| formula | symmetry | case | functional | volume [Å³ per atom] | observed |
|---|---|---|---|---|---|
| CdAgNaSeS | P3m1 | 3 + 3 superlattice | PET-OMAD-S (machine-learned potential) | 22.3 | - |
| Ga4InAlAu2La2 | Pmm2 | 2 + 2 superlattice | MACE-MPA-0 (machine-learned potential) | 21.9 | - |
| Al2Ir | Fm-3m | - | DFT (r2SCAN) | 16.7 | - |
| ordered Si0.5Ge0.5S2 | Pc | 2 + 2 superlattice | hybrid DFT (HSE06) | 23.5 | - |
| ordered YSi1.5Ge1.5 | C2/m | 2 + 2 superlattice | HISS | 19.5 | - |
| GaInFe2Ru2Cr2 | P-4m2 | 1 + 1 superlattice | DFT (PBEsol) | 12.9 | - |
| VNbIn2O8 | C2/m | 2 + 2 superlattice | DFT (r2SCAN) | 14.2 | - |
| NbGeO4 | Cmmm | 1 + 1 superlattice | DFT (r2SCAN) | 10.6 | - |
| Hf3Si | Pm-3n | - | MACE-MPA-0 (machine-learned potential) | 18.7 | - |
| silicon carbide | Cmmm | - | DFT (r2SCAN) | 14.5 | SiC (51-layer polytype, R3m): volume = 10.34 Å³/atom (diffraction) |
| BiCdBaH | P4/nmm | - | DFT (r2SCAN) | 26.5 | - |
| Mg2SrAsP | Cmmm | 1 + 1 superlattice | hybrid DFT (HSE06) | 23.4 | - |
| Ga2In2AsPSb2 | P2 | 1 + 1 superlattice | DFT (LDA) | 26.8 | - |
| KNaNbCl2Br4 | Cm | 1 + 1 superlattice | DFT (r2SCAN) | 29.5 | - |
| antiperovskite Sr3SnO | Pm-3m | - | MACE-MPA-0 (machine-learned potential) | 27.5 | - |
| α-PbO2-type stannic oxide | - | - | DFT (r2SCAN) | 11.9 | SnO2 (P42/mnm): volume = 11.92 Å³/atom (diffraction) |
| Ag2YbLiSbP | P-3m1 | 2 + 2 superlattice | PET-OMat-S (machine-learned potential) | 19.6 | - |
| ordered TaAs0.5P0.5 | Imm2 | 1 + 1 superlattice | DFT (PBEsol) | 16.3 | - |
| Pd2Lu2Li2SiGe | R3m | 1 + 1 superlattice | SevenNet-0 (machine-learned potential) | 16.4 | - |
| Bi2Zn2Sr | I4/mmm | - | DFT (PBEsol) | 26.5 | - |
| hcp Ni | P63/mmc | - | CHGNet 0.3.0 (machine-learned potential) | 10.7 | Ni (Fm-3m): volume = 10.94 Å³/atom (diffraction) |
| Hf2Ge | I4/mcm | - | DFT (PBEsol) | 18.9 | - |
| LaLuO3 | P2/c | 2 + 2 superlattice | hybrid DFT (HSE06) | 14.5 | - |
| SnHfZn2O6 | R3 | 1 + 1 superlattice | DFT (PBEsol) | 11.4 | - |